Calculated properties

| Compound | Space group | System | experimental value | Method | Remark | Result |
|---|---|---|---|---|---|---|
| triclinic Sc2O2(SeO3) | P-1, no. 2 | - | - | r2SCAN+rVV10 | - | shear elastic modulus 38 GPa; E-modulus 92 GPa |
| cristobalite-type BPO4 | - | - | bulk modulus = 56 GPa (powder, high-pressure X-ray diffraction) | r²SCAN | - | compression modulus 64 GPa |
| monoclinic BaFe2TiO6 | Cm, no. 8 | - | - | r2SCAN+U | the magnetic order is undecided | largest atomic magnetic moment 3.92 μ_B; μ_0M_s 0.36 T; E(lowest non-FM order) − E(FM) -217 meV per magnetic atom |
| WReC2 | P63/mmc | (11-20) surface | - | r²SCAN | - | surface formation energy 3.5 J m-2 |
| cubic Cr3Zn | Pm-3n, no. 223 | - | - | r²SCAN | - | shear elastic modulus 70 GPa; E-modulus 168 GPa |
| orthorhombic Zn2AlO2(AsO4) | Aem2, no. 39 | - | - | r2SCAN+rVV10 | - | crystallographic density Dx 5.25 g/cc; signed distance to the hull of all other phases (positive above) 24 meV/atom; cohesive energy of the solid 4.75 eV atom⁻¹ |
| cubic Zn2Co3ReAsS7 | P-43m, no. 215 | - | - | r²SCAN | - | shear elastic modulus 62 GPa; E-modulus 158 GPa |
| tetragonal Co3Ge | P4/mmm, no. 123 | - | - | r²SCAN | - | largest atomic magnetic moment 2.16 μ_B; μ_0M_s 1.28 T; magnitude of the spin polarisation P at the Fermi energy 51 %; E(lowest non-FM order) − E(FM) 87 meV per magnetic atom |
| tetragonal CoNi6Ga | P4/mmm, no. 123 | - | - | r²SCAN | - | compression modulus 209 GPa |
| rhombohedral Zr12Ti3MnRu8O4 | R-3m, no. 166 | - | - | r²SCAN | - | net magnetic moment μ 0.0 Bohr magnetons per atom |
| orthorhombic-I ZrO2 | - | - | - | the RPA on two polymorphs | - | random phase approximation correction to the energy above the starting structure 0.0 meV/atom; E_RPA − E_RPA(start) 0.0 meV/atom; decrease in energy relative to the starting polymorph on applying the RPA 0.0 meV/atom |
| monoclinic B4N4Se3 | P2, no. 3 | - | - | r²SCAN | - | ΔEf -1.0 eV atom⁻¹ |
| monoclinic RbAgSnBi2 | C2/m, no. 12 | - | - | r²SCAN | - | net magnetic moment μ 0.0 Bohr magnetons per atom |
| tetragonal Fe3Rh4In | P4/mmm, no. 123 | - | - | r2SCAN+DMFT at 600 K with a fixed double counting | - | minimum of the magnetic-ion character at the VBM and at the CBM (DMFT, 0 if gapless or if the gap is set by a wide band) 0.00 %; DMFT average long-lived local moment per Fe atom 2.90 μ_B |
| cubic Cs2NaBiBr6(110) surface | Fm-3m, no. 225 | - | - | r²SCAN | - | surface formation energy 0.2 J m-2 |
| orthorhombic MgSiTeO5 | P212121, no. 19 | - | - | r2SCAN+rVV10 | - | net magnetic moment μ 0.0 Bohr magnetons per atom |
| Sc4ZrO2N4 | C2/m | - | - | AFQMC on cohesion (against r2SCAN) | - | AFQMC correction to the cohesive energy -0.02 eV atom⁻¹ |
| orthorhombic MnCo2As | Cmcm, no. 63 | - | - | r²SCAN | - | ΔEf -0.2 eV atom⁻¹ |
| orthorhombic ScTiFe2 | Cmcm, no. 63 | - | - | PBEsol | the magnetic order is undecided | net magnetic moment μ 0.1 Bohr magnetons per atom |
| Li2BeGeO4 | C2221 | - | - | r2SCAN+rVV10 | - | crystallographic density Dx 3.48 g/cc; signed distance to the hull of all other phases (positive above) 16 meV/atom; cohesive energy of the solid 5.21 eV atom⁻¹ |
| rhombohedral NiSc2SbO6 | R-3, no. 148 | - | - | r2SCAN+U+rVV10 | - | ΔEf -2.6 eV atom⁻¹ |
| trigonal InMoN2 | P-3, no. 147 | - | - | r²SCAN | - | net magnetic moment μ 0.0 Bohr magnetons per atom |
| hexagonal GeN | P63/mmc, no. 194 | treated as non-magnetic | - | r²SCAN | - | ΔEf 0.1 eV atom⁻¹ |
| HoOsIr2B | P4/mmm | - | - | r²SCAN | - | ΔEf -0.6 eV atom⁻¹ |